Nb2TaCN2 (P3m1) by MACE-MPA-0 (machine-learned potential) -> volume 11.2 Å³/atom
orthorhombic Ag2Li3Mg3 (Amm2) by PET-OMat-S (machine-learned potential) -> volume 18.6 Å³/atom
monoclinic AgAu2CoSn4 (P2/m), ε_[010] = -1%, uniaxial by DFT (PBEsol) -> volume 20.6 Å³/atom
tetragonal LuP2V4 (P4_2/mnm) by DFT (PBE) -> volume 14.8 Å³/atom
hexagonal BeLa2Sb2Te (P-6m2), 1.5 GPa by rev-vdW-DF2 -> volume 36.7 Å³/atom
rhombohedral GaInSSe (R3m) by MACE-MPA-0+D3(BJ) (machine-learned potential) -> volume 26.2 Å³/atom
monoclinic InN2Ti (C2/m), ε_[010] = -0.5%, uniaxial by MACE-MPA-0 (machine-learned potential) -> volume 11.4 Å³/atom
Sn2Pb7Si (R3m) by MACE-MPA-0 (machine-learned potential) -> volume 38.4 Å³/atom
rock-salt BaSe (Fm-3m) by DFT (r2SCAN) -> volume 36.7 Å³/atom; vs experiment: volume = 35.94 Å³/atom (diffraction)
α-O8P2Sr3 (R-3m), ε_[11-20] = +1%, uniaxial by DFT (PBEsol) -> volume 12.7 Å³/atom; vs experiment: unstrained O8P2Sr3 (R-3m): volume = 12.76 Å³/atom (diffraction)
In4TeSe2S (P3m1) by MACE-MPA-0+D3(BJ) (machine-learned potential) -> volume 30.5 Å³/atom
1T-NbS2 by rVV10 -> volume 19.9 Å³/atom
La2AlGaSe6 (P4/mmm) by DFT (PBEsol) -> volume 23.6 Å³/atom
zinc-blende HgSe (F-43m) by PET-OMat-S (machine-learned potential) -> volume 30.8 Å³/atom; vs experiment: volume = 28.15 Å³/atom (diffraction)
30R-SZn, initial space group R3m, form 1 by PET-OMAD-S (machine-learned potential) -> volume 19.2 Å³/atom; vs experiment: SZn (10-layer polytype, P63mc): volume = 19.76 Å³/atom (diffraction)
tetragonal AlNbO6Ti (P4_2nm), ε_[110] = +2%, uniaxial by DFT (PBEsol) -> volume 10.4 Å³/atom